Calculated properties

r2SCAN+rVV10 predicts that nitrosonium hexafluoroarsenate (space group P1) has a volume per atom of 12.1 Å³ per atom.
DFT (PBEsol) gives Cs3Ag2 (space group C2/m) a volume per atom of 71.9 Å³ per atom.
HSE06+D3 predicts that CuZnAuSiTe4 (space group I-4) has a volume per atom of 26.7 Å³ per atom.
r2SCAN meta-GGA predicts that Hf2TaRe3 (space group P4332) has a volume per atom of 17.7 Å³ per atom.
r2SCAN meta-GGA predicts that HfZr2TiN4 (space group P4/mmm) has a volume per atom of 11.4 Å³ per atom.
r2SCAN+U predicts that CuZnAsO4 (space group Pnma) has a volume per atom of 11.0 Å³ per atom.
r2SCAN meta-GGA predicts that BiScO4 (space group Cmmm) has a volume per atom of 12.9 Å³ per atom.
r2SCAN meta-GGA gives YPd3S4 (space group Pm-3n) a volume per atom of 18.6 Å³ per atom.
r2SCAN meta-GGA gives CsCl-type ScCo a volume per atom of 15.4 Å³ per atom. In experiments on it, the volume is 15.55 Å³/atom (diffraction).
r2SCAN meta-GGA predicts that BaIr4Si4 (space group I4/m) has a volume per atom of 17.6 Å³ per atom.
DFT (PBEsol) predicts that Zr3NbN2 (space group Amm2) has a volume per atom of 15.1 Å³ per atom.
r2SCAN meta-GGA gives NaCl-type chromium monotelluride a volume per atom of 23.6 Å³ per atom. As measured, CrTe (P63/mmc) has a volume of 21.31 Å³/atom (diffraction).
r2SCAN+rVV10 gives AgAlP2S6 (space group P-31c) a volume per atom of 20.3 Å³ per atom.
r2SCAN+rVV10 gives Zn5Te4Se (space group P3m1) a volume per atom of 27.0 Å³ per atom.
r2SCAN meta-GGA gives Ba2Si3Te2O12 (space group Fdd2) a volume per atom of 14.8 Å³ per atom.
vdW-DF3-opt2 gives KIn2As2 (space group R-3m) a volume per atom of 30.0 Å³ per atom.
r2SCAN meta-GGA predicts that ZrCu6Ga6 (space group Immm) has a volume per atom of 13.9 Å³ per atom.
r2SCAN+rVV10 gives NiAs-type scandium monotelluride a volume per atom of 25.3 Å³ per atom.
r2SCAN+rVV10 predicts that Sb5Te4 (space group P-3m1) has a volume per atom of 31.6 Å³ per atom.
HSE06 hybrid DFT gives AgScTe2 (space group P63mc) a volume per atom of 29.3 Å³ per atom.
r2SCAN meta-GGA gives hafnium titanate (space group I41/a) (NM calculation) a volume per atom of 10.5 Å³ per atom.
r2SCAN meta-GGA gives Rb4Au3Br (space group Im-3m) a volume per atom of 35.1 Å³ per atom.
r2SCAN+rVV10 gives Ga2BiSb (space group I-42d) a volume per atom of 29.9 Å³ per atom.
r2SCAN meta-GGA gives ZnMn3O7 (space group R-3) a volume per atom of 10.6 Å³ per atom.